In the lab, MnS2 (Pa-3) shows a volume of 18.76 Å³/atom (diffraction). vdW-DF3-opt2 predicts that pyrite-type MnS$_2$ has an atomic volume of 14 A^3/atom. Experimentally, CoAs3 (Im-3) has a volume of 17.20 Å³/atom (diffraction). r2SCAN+D4 gives skutterudite CoAs$_3$ (space group Im-3) an atomic volume of 17 A^3/atom.